Calculated properties

Compound, Space group, System, Theory, Result, experiment
NbRuNiAl, "I-4m2, No. 119", at a pressure of 4 GPa, r2SCAN meta-GGA, lattice constant a 3.993 Å; lattice constant c 6.900 Å; density 8.444 g/cm³; mean distance to the nearest neighbour 2.638 Å; shortest distance from Ni to its first shell of neighbours 2.638 Å; longest distance from Ni to its first shell of neighbours 2.823 Å, -
AlN, F-43m, +1.5% uniaxial strain along [111], r2SCAN meta-GGA, lattice constant a 4.383 Å; density 3.233 g/cm³; mean distance to the nearest neighbour 1.894 Å; shortest distance from Al to its first shell of neighbours 1.894 Å; longest distance from Al to its first shell of neighbours 1.909 Å; mean transverse strain -0.200 %, "unstrained AlN (hexagonal, P63mc): density = 3.26 g/cm³ (theoretical); unstrained AlN (zincblende, F-43m): a = 4.38 Å (298 K)"
Ga5AlN4As2, "P3m1, No. 156", -, r2SCAN meta-GGA, lattice constant a 3.417 Å; lattice constant c 17.24 Å; density 5.540 g/cm³; mean distance to the nearest neighbour 2.030 Å, -
RbAlPH, P63mc, -, DFT (PBEsol), lattice constant a 3.955 Å; lattice constant c 12.57 Å; density 2.816 g/cm³; mean distance to the nearest neighbour 2.100 Å, -
SrMg3SnN4, Cm, +0.75% biaxial strain in the (001) plane, HSE06 hybrid DFT, lattice constant a 12.16 Å; lattice constant b 3.470 Å; lattice constant c 8.529 Å; density 4.366 g/cm³; mean distance to the nearest neighbour 2.122 Å; shortest distance from Sr to its first shell of neighbours 2.730 Å, -
ScAgSn, "P6_3mc, No. 186", -, r2SCAN meta-GGA, lattice constant a 4.585 Å; lattice constant c 7.088 Å; density 6.989 g/cm³; mean distance to the nearest neighbour 2.805 Å, -
cadmium sulphide, "Cmc2_1, No. 36", -, DFT (PBEsol), lattice constant a 4.133 Å; lattice constant b 7.157 Å; lattice constant c 6.725 Å; density 4.824 g/cm³; mean distance to the nearest neighbour 2.526 Å; mean distance from S to its 4 nearest neighbours 2.528 Å, "CdS (greenockite, hexagonal, P63mc): density = 4.82 g/cm³"
Li4AgCl5, "R3m, No. 160", +2% [1-100] uniaxial strain, r2SCAN meta-GGA, lattice constant a 3.952 Å; lattice constant c 48.83 Å; density 2.395 g/cm³; mean distance to the nearest neighbour 2.378 Å; shortest distance from Cl to its first shell of neighbours 2.355 Å; longest distance from Cl to its first shell of neighbours 2.596 Å, -
HfTeSe, "C2/m, No. 12", -, r2SCAN+D3(BJ), lattice constant a 14.51 Å; lattice constant b 3.871 Å; lattice constant c 6.681 Å; density 7.534 g/cm³; mean distance to the nearest neighbour 2.736 Å; β of the conventional cell 115.2 °, -
MoW2N6, "C222, No. 21", at a pressure of 1.5 GPa, r2SCAN meta-GGA, lattice constant a 5.778 Å; lattice constant b 9.982 Å; lattice constant c 6.363 Å; density 4.956 g/cm³; mean distance to the nearest neighbour 1.833 Å; shortest distance from Mo to its first shell of neighbours 1.830 Å, -
AgGaI4, "I-4, No. 82", at a pressure of 3 GPa, r2SCAN meta-GGA, lattice constant a 6.018 Å; lattice constant c 11.33 Å; density 5.546 g/cm³; mean distance to the nearest neighbour 2.586 Å; mean distance from the Ga site to its 4 nearest neighbours 2.551 Å, -
Fr2AgScBr2Cl4, "I4/mmm, No. 139", -, r2SCAN meta-GGA, lattice constant a 7.535 Å; lattice constant c 10.90 Å; density 4.833 g/cm³; mean distance to the nearest neighbour 2.814 Å, -
Ag3SiF7, Cm, -, DFT (PBEsol), lattice constant a 8.635 Å; lattice constant b 7.079 Å; lattice constant c 5.797 Å; density 5.328 g/cm³; mean distance to the nearest neighbour 1.872 Å; β of the conventional cell 121.5 °, -
ilmenite-type zinc metagermanate, "R-3, No. 148", -, HSE06 hybrid DFT, lattice constant a 4.962 Å; lattice constant c 13.90 Å; density 6.251 g/cm³; mean distance to the nearest neighbour 1.894 Å, "a = 4.957, c = 13.86 Å (ilmenite type, high-pressure phase)"
AlB2-type zirconium diboride, -, -, r2SCAN meta-GGA, lattice constant a 3.167 Å; lattice constant c 3.552 Å; density 6.073 g/cm³; mean distance to the nearest neighbour 2.069 Å; shortest distance from B to its first shell of neighbours 1.828 Å; longest distance from B to its first shell of neighbours 1.828 Å, "a = 3.17, c = 3.532 Å (polycrystal, X-ray diffraction), density = 6.1 g/cm³ (pore-free)"
ordered GaP0.2As0.8, "I-4m2, No. 119", -0.8% (001) biaxial strain, HSE06 hybrid DFT, lattice constant a 3.955 Å; lattice constant c 28.39 Å; density 5.081 g/cm³; mean distance to the nearest neighbour 2.428 Å; shortest distance from Ga to its first shell of neighbours 2.389 Å; longest distance from Ga to its first shell of neighbours 2.446 Å, -